Calculations on trigonal CuScS₂ in P3m1 (P = 1.5 GPa) with PBE yield a static k value of 20.1.
Calculations on trigonal ZnBeO₂ in P3m1 (uniaxially strained by -1.5% along [1-100], zero transverse strain) with PBE yield a static k value of 9.9.
With PBE, we obtain for tetragonal ordered Ga₀.₄Al₀.₆As in I-4m2 (-1.6% biaxial strain parallel to (001)) (remark: doubtful) a static k value of 13.3.
When unstrained Li3N (P6/mmm) is measured, the static permittivity is 6 (along c, infrared reflectivity). With LDA, we obtain for β-Li3N in P63/mmc (+2.25% biaxial strain in the (10-10) plane, other dimensions held) a static k value of 13.4.